First-principles data

crystal & symmetry & case & observed & functional & average volume per atom [A^3/atom] \\
\hline
lithium tantalum oxide Li$_{3}$TaO$_{4}$ & C2/m, no. 12 & - & Li3TaO4 (C2/c): volume = 9.43 Å³/atom (293 K, diffraction) & hybrid DFT (HSE06) & 9.4 \\
Sc-Zr-Al compound ScZrAl$_{4}$ & F-43m, no. 216 & - & - & r2SCAN-L & 17.5 \\
FrGaS2 & C2/c & - & - & DFT (PBEsol) & 31.3 \\
SnGeSi$_{4}$ & P3m1, no. 156 & pressurized to 2 GPa & - & PET-OMat-S (machine-learned potential) & 22.6 \\